{"compound": "Sr2HfSnO6", "space_group": "Fm-3m", "system": "pressurized to 3 GPa", "method": "HSE06@PBE", "calculated minimum direct band gap [eV]": 5.996}
{"compound": "Ge3N4 (germanium nitride)", "space_group": "I-43d", "method": "HSE06@PBE", "calculated minimum direct band gap [eV]": 2.888}
{"compound": "gamma-copper iodide", "space_group": "F-43m", "lab value": "band gap 3.1 eV (approximate value)", "method": "GW (G0W0@PBE)", "calculated minimum direct band gap [eV]": 1.688}
{"compound": "Cs2RbBiH6", "space_group": "Fm-3m", "method": "HSE06@PBE", "calculated minimum direct band gap [eV]": 2.750}
{"compound": "θ-Al2O3", "space_group": "C2/m", "system": "+3.38% shear strain between [001] and [010]", "lab value": "unstrained Al2O3 (α, R-3c): band gap 8.8 eV (direct)", "method": "DFT-PBE", "calculated minimum direct band gap [eV]": 4.737}
{"compound": "ordered Sn0.0625Si0.4375Ge0.5", "space_group": "P-4m2", "method": "DFT-PBE", "calculated minimum direct band gap [eV]": 0.314}
{"compound": "PbTe (lead telluride)", "space_group": "Fm-3m", "system": "in the unit cell of SnTe", "lab value": "unstrained PbTe (rocksalt, Fm-3m): smallest direct gap 0.32 eV (300 K, direct)", "method": "PBEsol0", "calculated minimum direct band gap [eV]": 1.157}
{"compound": "ordered Mg0.25Cd0.5Zn0.25S", "space_group": "P3m1", "method": "PBE+D4", "calculated minimum direct band gap [eV]": 1.649}
{"compound": "PbTiO3", "space_group": "R3m", "system": "-2% uniaxial strain along [0001]", "method": "PBEsol0", "calculated minimum direct band gap [eV]": 3.947}
{"compound": "NaLaTi2O6 (sodium lanthanum titanate)", "space_group": "P4/mmm", "method": "LAK", "calculated minimum direct band gap [eV]": 2.832}
{"compound": "ordered Mg0.25Cd0.25Zn0.5Te", "space_group": "Cm", "system": "(001)-plane biaxial strain: +2.25%", "method": "PBE0@PBE", "calculated minimum direct band gap [eV]": 2.404}
{"compound": "zircon-type ZrSiO4", "system": "(100) plane strained biaxially by +3%, remaining dimensions unchanged", "method": "HSE06@PBE", "calculated minimum direct band gap [eV]": 6.708}
{"compound": "GeWO5", "space_group": "I4mm", "system": "at 6 GPa", "method": "LAK", "calculated minimum direct band gap [eV]": 2.930}
{"compound": "ZrSn2PtSe8", "space_group": "C2/m", "system": "shear strain of +4.5% between the [001] and [010] directions", "method": "PBE0", "calculated minimum direct band gap [eV]": 1.403}
{"compound": "Pb2ZrTiO6", "space_group": "Pmm2", "method": "DFT-PBEsol", "calculated minimum direct band gap [eV]": 2.265}
{"compound": "ordered W0.5Mo0.5Si2", "space_group": "P2", "system": "(001)-plane biaxial strain: +3%", "method": "DFT-r2SCAN", "remark": "doubtful: the gap is so narrow that the bands may be crossed or inverted", "calculated minimum direct band gap [eV]": 0.469}
{"compound": "ordered CdS0.5Se0.5", "space_group": "R3m", "method": "DFT-PBE", "calculated minimum direct band gap [eV]": 0.617}
{"compound": "ordered Mg0.25Zn0.75O", "space_group": "P3m1", "lab value": "Mg0.25Zn0.75O (alloy, P63mc): band gap 3.83 eV (film, optical absorption)", "method": "PBE+D3", "calculated minimum direct band gap [eV]": 1.211}
{"compound": "CsPbCl3 (cesium lead chloride)", "space_group": "Pnma", "system": "in the unit cell of CsPbBr3", "method": "PBE0@PBE", "calculated minimum direct band gap [eV]": 5.284}
{"compound": "Pb3Hg3S3TeSe2", "space_group": "P31m", "method": "AM05", "calculated minimum direct band gap [eV]": 0.916}
{"compound": "LaLuAl2O6", "space_group": "I-42m", "method": "DFT-PBE", "calculated minimum direct band gap [eV]": 3.881}
{"compound": "SnSi5C6", "space_group": "C2", "system": "(100)-plane biaxial strain: +2.4%", "method": "HSE06@PBE", "calculated minimum direct band gap [eV]": 2.273}
{"compound": "ordered In0.75Al0.125Ga0.125S", "space_group": "Amm2", "system": "(010) plane strained biaxially by +2.4%, remaining dimensions unchanged", "method": "DFT-PBEsol", "calculated minimum direct band gap [eV]": 0.938}
{"compound": "Cu2CdSnO4", "space_group": "C2/m", "method": "HSEsol", "calculated minimum direct band gap [eV]": 1.757}
{"compound": "LaYO3", "space_group": "P3m1", "system": "+4.5% biaxial strain in the (10-10) plane, other dimensions held", "method": "HSE06@PBE", "calculated minimum direct band gap [eV]": 5.735}
{"compound": "4H-germanium", "system": "pressurized to 6 GPa", "method": "DFT (LDA)", "remark": "doubtful: the gap is so narrow that the bands may be crossed or inverted", "calculated minimum direct band gap [eV]": 0.135}
{"compound": "BaMgSTe", "space_group": "R3m", "method": "DFT-HSE06", "calculated minimum direct band gap [eV]": 2.543}
{"compound": "ordered Mg0.5Zn0.5O", "space_group": "P3m1", "lab value": "Mg0.5Zn0.5O (alloy, P63mc): band gap 4.5 eV (film)", "method": "HSE06@PBE", "calculated minimum direct band gap [eV]": 3.468}
{"compound": "ordered Hf0.5Zr0.5S2", "system": "2D form", "method": "DFT-PBE", "calculated minimum direct band gap [eV]": 1.214}
{"compound": "ordered Si0.75Ge0.25O2", "space_group": "Cmmm", "method": "HSE06@PBE", "calculated minimum direct band gap [eV]": 5.553}
{"compound": "ordered BaAl2As0.5P1.5", "space_group": "P2_1", "method": "DFT-HSE06", "calculated minimum direct band gap [eV]": 1.660}
{"compound": "beta-gallium(II) sulfide", "lab value": "smallest direct gap 3.05 eV", "method": "DFT-HSE06", "calculated minimum direct band gap [eV]": 2.687}